First-principles data

FeKO₂ (Pbca) by r²SCANh → formation energy per atom -1.88 eV per atom; vs experiment: formation enthalpy = -691 kJ/mol (298 K, thermochemical tables)
LiNO₃ (R3̄c) by BEEF-vdW → cell volume per atom 10.3 Å³/atom
monoclinic VLaO₄ by BLYP → highest Γ-point phonon frequency including LO-TO splitting 887 cm⁻¹
In₂Ag₂GeSe₆ (Cc) by BLYP → cell volume per atom 30.5 Å³/atom; vs experiment: volume = 25.76 Å³/atom (diffraction)
Bi2Mo2O9 (P21/c) by r²SCANh → formation energy per atom -1.82 eV per atom
Cr (Im-3m) by r2SCAN → spin moment per Cr atom 2.51 μ_B; vs experiment: ordered moment = 0.59 μB (bcc, for Cr, antiferromagnetic, bulk)
Ba₄B₁₁O₂₀F (Cmc2₁), single point on the r2SCAN geometry by DD-RSH-CAM with spin-orbit coupling → calculated E_gap 9.12 eV
Li3N (P6/mmm), on the r2SCAN structure by HISS → calculated lowest direct bandgap 2.81 eV
AlLiSi₂O₆ (C2/c) by r²SCANh → calculated E_gap 7.46 eV
NbAlSr₂O₆ (Fm3̄m) by BLYP → cell length a 7.918 angstrom; vs experiment: a = 7.786 Å (experimental cell edge)
orthorhombic ZnSiN2 (Pna21) by r²SCAN+D3 → cell volume per atom 10.2 Å³/atom
D022 Al₃Ta by r2SCAN → formation energy per atom -0.37 eV per atom; vs experiment: formation enthalpy = -95.3 kJ/mol (298 K, Knudsen effusion mass spectrometry)
K₂B₄O₇ (P1̄) by HSEsol → calculated lowest direct bandgap 6.67 eV
half-Heusler SnPtTi by rev-vdW-DF2 → cell length a 6.194 angstrom; vs experiment: a = 6.16 Å (diffraction)
zinc blende InP (F4̄3m) by revPBE → cell volume per atom 27.0 Å³/atom; vs experiment: volume = 25.27 Å³/atom (diffraction)
otavite (CdCO3) (R-3c) by PBE0, Reuss's bound, as under hydrostatic pressure → bulk modulus B 95 GPa; vs experiment: bulk modulus = 97 GPa (calcite structure, powder, 300 K, high-pressure energy-dispersive XRD)
Zn₂CaN₂ (P3̄m1) by HSE06+D3 → cell length a 3.407 angstrom, c lattice constant 5.893 angstrom; vs experiment: a = 3.464, c = 6.01 Å (powder X-ray diffraction)
WNiO₄ (P2/c) by B3LYP → cell volume per atom 11.0 Å³/atom; vs experiment: volume = 10.65 Å³/atom (diffraction)
Ir3Ge7-type Mo₃Sb₇ by revPBE → total magnetic moment per atom 0.00 μ_B/atom
rock salt BaO (Fm3̄m), single point on the r2SCAN geometry by r²SCAN with independent particles and HSE06's gap, at long wavelengths → index of refraction 1.92, refractive index anisotropy (Δn) 0.000; vs experiment: refractive index = 1.883 (long-wavelength limit, n infinity)
BiSeI (Pnma), structure from r2SCAN with the rVV10 vdW correction by PBEsol with ACBN0's U's → calculated E_gap 1.66 eV; vs experiment: optical gap = 1.32 eV (light polarised E perpendicular to c)
hexagonal InSc₃ (P6₃/mmc) by r²SCANh → Debye temperature TD 362 K; vs experiment: Debye temperature = 343 K (from elastic constants, sound velocity)
CuSr₂O₂Cl₂ (I4/mmm), single point on the r2SCAN geometry by r²SCAN with independent particles and HSE06's gap, at 589 nm → index of refraction 2.06, refractive index anisotropy (Δn) 0.356
V5Ge3 (I4/mcm) by PET-OMat (a learned potential that was trained on PBE), at its own relaxed structure and not DFT's → formation energy per atom -0.37 eV per atom; vs experiment: formation enthalpy = -331.8 kJ/mol (tetragonal, 298 K)